DFT-PBE gives rock-salt ZrC (Fm-3m) (at 12 GPa) a DOS within ~0.2 eV of EF of 0.149 states/eV per atom. vdW-DF-cx predicts that rhombohedral Sb (R-3m) (-1% biaxial strain in the (0001) plane) (remark: doubtful: the k-mesh, or the interpolation on it, may be too coarse) has a DOS within ~0.2 eV of EF of 0.081 states/eV per atom. SCAN predicts that Al3S2 (R32) has a DOS within ~0.2 eV of EF of 0.342 states/eV per atom. AM05 gives cubic TaWTiRu (F-43m) (on the lattice of TaWMoRu) a DOS within ~0.2 eV of EF of 0.547 states/eV per atom and an average Fermi velocity of 4.699 10⁵ m/s. DFT-r2SCAN predicts that NaZnSb (P4/nmm) (at 3 GPa) has a DOS within ~0.2 eV of EF of 0.054 states/eV per atom. DFT-PBEsol gives face-centered cubic Li a DOS within ~0.2 eV of EF of 0.497 states/eV per atom, an average Fermi velocity of 7.949 10⁵ m/s, an unscreened plasma energy averaged over polarisation directions of 6.649 eV and a direction-averaged ρλ of 9.364 10⁻¹⁶ Ω m². Experiment gives Li (Im-3m) a plasma energy of 6.4 eV (by fitting optical data). DFT (LDA) gives NaCl-type HfC (+1.5% shear strain between [001] and [110]) a DOS within ~0.2 eV of EF of 0.144 states/eV per atom, an unscreened plasma energy averaged over polarisation directions of 3.517 eV, a direction-averaged ρλ of 27.75 10⁻¹⁶ Ω m², a total energy per atom referenced to zero strain of 1.503 meV atom⁻¹ and a shear stress σs of 2.682 GPa. DFT-r2SCAN predicts that α-Ti (P63/mmc) has a DOS within ~0.2 eV of EF of 0.902 states/eV per atom, an average Fermi velocity of 3.160 10⁵ m/s, an unscreened plasma energy averaged over polarisation directions of 3.918 eV, an in-plane Drude plasma frequency of 3.860 eV, a Drude ħω_p (c-axis component) of 4.032 eV and a direction-averaged ρλ of 11.98 10⁻¹⁶ Ω m². As measured, it has a plasma energy of 2.52 eV (Drude fit by eye to infrared optical constants).